1. Zr4V4W3Re (space group C2/m), +2% uniaxial strain along [100]: GGA-PBE (remark: doubtful) density of states within about 0.4 eV of the Fermi level 0.967 states/eV per atom
2. Na2HgO2 (space group I4/mmm), (001) plane strained biaxially by +0.8%: GGA-PBE (remark: without LO-TO splitting) highest zone-center phonon 598 cm⁻¹
3. Nb3WO8 (space group P2/m): PET-MAD-S 1.6 (machine-learned potential) (remark: without LO-TO splitting) highest zone-center phonon 693 cm⁻¹
4. La2Mn2I (space group P-6m2): PET-OMAD-S (machine-learned potential) volume 24.2 Å³ per atom
5. CaPb5SnGeO2 (space group Amm2): LDA formation energy -0.62 eV per atom
6. cinnabar-type HgSe, (0001) plane strained biaxially by +2.25%: PET-MAD-S 1.6+D3(BJ) (machine-learned potential) energy relative to the unstrained cell 2.693 meV/atom, mean in-plane stress, positive in tension 0.676 GPa
7. Na6BiSbO8 (space group P2): GGA-PBEsol volume 12.7 Å³ per atom
8. CaMg4Nd (space group R3m): GGA-PBEsol (remark: doubtful) density of states within about 0.4 eV of the Fermi level 2.194 states/eV per atom
9. La2NiSiO6 (space group P-1): GGA-PBE (remark: doubtful) electron effective mass 2.31 electron masses
10. YNi2Al3 (space group P6/mmm), under biaxial strain of -4.5% in the (11-20) plane, other dimensions fixed: GGA-PBEsol (remark: doubtful: the average over energy may be far from the value at the Fermi level itself, and can even change the other way) density of states within about 0.4 eV of the Fermi level 0.458 states/eV per atom
11. ScNbSb2Cl2 (space group P-6m2): GGA-PBE density of states within about 0.2 eV of the Fermi level 0.759 states/eV per atom
12. SiGe5N8 (space group I-4), (001) plane strained biaxially by +1%: GGA-PBE energy relative to the unstrained cell 1.799 meV/atom, mean in-plane stress, positive in tension 2.684 GPa
13. defect chalcopyrite CdAl2Te4 (space group I-4): GGA-PBE density 4.783 g/cm³, mean distance to the nearest neighbour 2.687 Å, lattice constant a 6.272 Å, lattice constant c 11.95 Å, mean distance from the Al site to its 4 nearest neighbours 2.659 Å; vs experimental value: density = 5.1 g/cm³ (defect chalcopyrite, structure assignment uncertain), a = 6.011, c = 12.21 Å (defect chalcopyrite, 298 K, structure assignment uncertain)
14. Sn5S4Se (space group Immm): GGA-PBE formation energy -0.40 eV per atom
15. TiSi2O6 (space group C2): r²SCAN hole mass (harmonic mean over directions) 2.707 m_e
16. TiPt2Se6 (space group P-3m1), [1-100] axis strained by +2.4%, remaining dimensions unchanged: PBE+D3(BJ) calculated band gap 0.00 eV
17. In2BSbAs2 (space group Imm2): GGA-PBEsol density 5.839 g/cm³, mean distance to the nearest neighbour 2.307 Å, lattice constant a 4.051 Å, lattice constant b 12.10 Å, lattice constant c 5.941 Å, mean distance from the B site to its 4 nearest neighbours 2.226 Å
18. Na4LiF5 (space group I4/mmm), +2% biaxial strain in the (001) plane: HSEsol calculated smallest direct gap 7.929 eV
19. InGaS2 (space group P-6m2): optB88-vdW (remark: without LO-TO splitting) highest zone-center phonon 318 cm⁻¹
20. orthorhombic NiSi (space group Pnma): GFN1-xTB (tight binding) (remark: doubtful: it relaxed to a cell whose proportions differ from the given one's by over 8%) volume 13.9 Å³ per atom; vs experimental value: volume = 12.15 Å³/atom (diffraction)
21. AgInCuSn (space group Pm), (001) plane strained biaxially by -2.4%: GGA-PBEsol (remark: doubtful) mean in-plane stress, positive in tension -1.867 GPa
22. SnSi4C5 (space group I-4m2), sheared by +3.6% between the [100] and [001] axes: GGA-PBE mean distance to the nearest neighbour 1.920 Å, shortest distance from Sn to its first shell of neighbours 2.118 Å, longest distance from Sn to its first shell of neighbours 2.155 Å
23. W (space group Fm-3m): GGA-PBE density 18.54 g/cm³, mean distance to the nearest neighbour 2.856 Å, lattice constant a 4.039 Å, mean distance from the W site to its 12 nearest neighbours 2.856 Å; vs experimental value: W (Im-3m): density = 19.3 g/cm³ (bulk); W (γ (fcc, A1), Fm-3m): a = 4.13 Å (film, 298 K)
24. anatase-type ZrO2, ε_[001] = -0.5%, uniaxial: GGA-PBEsol lattice constant a 4.007 Å, lattice constant c 10.61 Å, density 4.804 g/cm³, mean distance to the nearest neighbour 2.068 Å, shortest distance from O to its first shell of neighbours 2.068 Å, longest distance from O to its first shell of neighbours 2.142 Å; vs experimental value: unstrained ZrO2 (phase not stated): density = 6.1 g/cm³ (ceramic, approximate value)
25. purple plague (AuAl2) (space group Fm-3m): WC volume 18.1 Å³ per atom; vs experimental value: volume = 18.00 Å³/atom (diffraction)
26. GeSi3C3Sn (space group P3m1), 6 GPa: r2SCAN+rVV10 volume 13.2 Å³ per atom
27. In2Ga (space group P-62m): LDA volume 22.4 Å³ per atom
28. Y3Fe4Co9B2 (space group P6/mmm): GGA-PBE volume 13.1 Å³ per atom
29. B3Al2Sb5 (space group C2): GGA-PBE volume 22.6 Å³ per atom
30. MgZnRh4O8 (space group F-43m): PBEsol+U hole mass (harmonic mean over directions) 2.708 m_e
31. Ge2Ga2Te5 (space group Cm): r²SCAN density of states within about 0.2 eV of the Fermi level 0.260 states/eV per atom
32. La2SSe2 (space group P-6m2), (10-10) plane strained biaxially by +1.2%: PET-MAD-S 1.6+D3(BJ) (machine-learned potential) energy relative to the unstrained cell 1.526 meV/atom, mean in-plane stress, positive in tension 0.625 GPa